First-principles data

| Compound | Space group | Functional | Volume [Å³ per atom] | measured |
|---|---|---|---|---|
| cubic BaTiO3 | Pm-3m | PET-MAD-S 1.6+D3(BJ) (machine-learned potential) | 12.6 | volume = 12.87 Å³/atom (diffraction) |
| AlB3N2As2 | Imm2 | r²SCAN | 15.6 | - |